{"compound": "orthorhombic Ta2O5", "space_group": "Pbam, no. 55", "system": "+2.4% biaxial strain parallel to (010)", "method": "LDA", "atomic volume [Å³/atom]": 17, "measured": "unstrained Ta2O5 (Pmmm): volume = 12.73 Å³/atom (diffraction)"}
{"compound": "hexagonal Mg7Ti", "space_group": "P-6m2, no. 187", "method": "SevenNet-l3i5 (machine-learned potential)", "atomic volume [Å³/atom]": 22}
{"compound": "tetragonal VWO5", "space_group": "I4mm, no. 107", "system": "P = 12 GPa", "method": "PBE", "atomic volume [Å³/atom]": 15}
{"compound": "WPtS4", "space_group": "P-6m2", "method": "GFN1-xTB (tight binding)", "atomic volume [Å³/atom]": 17}